Computed values

Within r2SCAN+rVV10, Y₄Te₃ (R3̄m) is found to have a density of states N(E) averaged over approximately EF ± 0.2 eV of 0.589 states/eV per atom.
Pb4GeSn3 (P2) was studied in rVV10, where its E_form equals 0.20 eV per atom.
Experiment gives unstrained GaN (wurtzite, P63mc) a band gap of 3.5 eV (300 K). GaN (+2.4% biaxial strain in the (11-20) plane) was studied in PBEsol, where its calculated VBM–CBM gap equals 1.46 eV.
CoNi3Ge2Si2 (Pm) (-0.75% biaxial strain in the (001) plane) was studied in PBE, where its density of states N(E) averaged over approximately EF ± 0.2 eV equals 0.306 states/eV per atom, its strain energy per atom equals 1.270 meV per atom and its mean in-plane stress σ∥ (positive = tensile) equals -2.051 GPa.
When ZrCo6Ge6 (P6/mmm) is measured, the volume is 13.32 Å³/atom (diffraction). ZrCo6Ge6 (P6/mmm) was studied in r2SCAN, where its atomic volume equals 12.9 Å^3/atom.
PdAuSb₈ (C222) was studied in PET-OMAD-S (machine-learned potential), where its atomic volume equals 25.3 Å^3/atom.
NiCu (Pm3̄m) was studied in PET-OMat-S (machine-learned potential), where its C11 equals 174.3 GPa, its C12 equals 174.2 GPa and its C44 equals 128.3 GPa.
Within PBEsol, a 2D form of WSeTe (remark: without LO-TO splitting) is found to have a maximum zone-center phonon frequency (no LO-TO splitting) of 280 cm⁻¹.
Within MACE-MPA-0 (machine-learned potential), CoNi₂Si₆ (Immm) is found to have an E_form of -0.42 eV per atom.
Within PBEsol, MnSiO₃ (R3̄) is found to have a calculated VBM–CBM gap of 2.18 eV.
CrFeB (Fmmm) (on the lattice of MoFeB) was studied in PBE, where its total magnetic moment per atom equals 0.00 μB per atom.
Pb₇GeO₈ (Cm) (+1% biaxial strain in the (001) plane) was studied in rev-vdW-DF2, where its strain energy per atom equals 0.844 meV per atom and its mean in-plane stress σ∥ (positive = tensile) equals 0.881 GPa.
ordered InGa₀.₅Al₀.₅O₃ (P6̄m2) was studied in PBE (remark: doubtful: it includes the strain energy of another functional's geometry), where its E_form equals -2.03 eV per atom.
K₄ZnCSe (R3m) (-2% biaxial strain in the (0001) plane) was studied in PET-OMat-S (machine-learned potential), where its atomic volume equals 31.4 Å^3/atom.
Within PBE+U, Y₄Mn₉O₁₇ (P1) is found to have a total magnetic moment per atom of 0.17 μB per atom.
Within LDA (VWN), cubic Laves phase TiCo₂ is found to have a density of states N(E) averaged over approximately EF ± 0.2 eV of 1.334 states/eV per atom.
Within SevenNet-l3i5 (machine-learned potential), CrHfN₂ (P4/mmm) is found to have an atomic volume of 10.6 Å^3/atom.
MgPbS2 (Pmmn) was studied in PBEsol, where its transverse elastic wave velocity in the polycrystal equals 2.402 km/s and its ΘD (elastic) equals 285.7 K.
FeOCl-type ZrNBr (-1.6% biaxial strain in the (001) plane) was studied in PBE+D3(BJ), where its conduction-band effective mass equals 0.50 m_0.
HfGeSi₂O₈ (Pmmm) was studied in PBE, where its conduction-band effective mass equals 0.51 m_0.
Within PET-OMat-S (machine-learned potential), PtNi₇ (C2/m) is found to have an E_form of -0.03 eV per atom.
Within r2SCAN, Pb₂MnO₃F (P4/nmm) is found to have a total magnetic moment per atom of 0.57 μB per atom.
HfSi₆C₄Ge₃ (R3m) was studied in PBE, where its atomic volume equals 14.8 Å^3/atom.
Pb₂ZrSnSe₆ (Cm) was studied in r2SCAN, where its E_form equals -0.72 eV per atom.
TaNb₂N₃ (Amm2) (+0.75% uniaxial strain along [100]) was studied in PBEsol, where its maximum first-shell bond length around nitrogen equals 2.238 Å and its mean strain normal to the load axis equals -0.135 %.
Within PBE, SnSiC2 (P3m1) (P3m1 order with 38% unlike pairs) is found to have an E_form of 0.41 eV per atom.
Within PBE, Y3Co3As4 (I-43d) is found to have a unit-cell edge length a of 9.040 Å.
TlGaSb₂ (P4̄m2) was studied in revPBE, where its E_form equals -0.03 eV per atom.
Cu2NI (C2) was studied in PBEsol, where its mass per unit volume equals 5.763 g/cm3, its avg. NN distance rNN equals 2.028 Å, its unit-cell edge length a equals 5.061 Å, its lattice constant b equals 5.057 Å, its c-axis length equals 6.525 Å and its conventional unit-cell parameter β equals 112.3 °.
LiOH (P4/nmm) (-2.4% uniaxial strain along [110], other dimensions held) was studied in PBE+D3(BJ), where its avg. NN distance rNN equals 1.290 Å, its shortest center-to-vertex distance in the O coordination polyhedron equals 0.969 Å and its maximum first-shell bond length around oxygen equals 0.969 Å.
Y6ScInN8 (C2/m) (+1.5% uniaxial strain along [001]) was studied in PBE, where its unit-cell edge length a equals 22.25 Å, its lattice constant b equals 3.413 Å, its c-axis length equals 6.035 Å, its mass per unit volume equals 5.865 g/cm3, its avg. NN distance rNN equals 2.394 Å and its shortest center-to-vertex distance in the Y coordination polyhedron equals 2.377 Å.
Sr2FeTaO6 (P4/mmm) (+1.5% uniaxial strain along [100]) was studied in r2SCAN, where its c-axis length equals 8.064 Å, its mass per unit volume equals 6.587 g/cm3, its avg. NN distance rNN equals 2.109 Å, its shortest center-to-vertex distance in the O coordination polyhedron equals 1.952 Å, its maximum first-shell bond length around oxygen equals 2.080 Å and its mean strain normal to the load axis equals -0.357 %.